Formula	Space group	System	experiment	Functional	V/N [Å3/atom]
C15 Mg₂La	-	-	volume 28.14 Å³/atom (diffraction)	PBEsol	27
SiGe	Imm2, #44	+0.8% uniaxial strain along [100]	-	PET-MAD-S 1.6 (machine-learned potential)	21
Hf3ZrN4	Imm2	-1% uniaxial strain along [010]	-	r2SCAN	12
VLuO₃	Pm3̄m, #221	-	-	PBEsol	11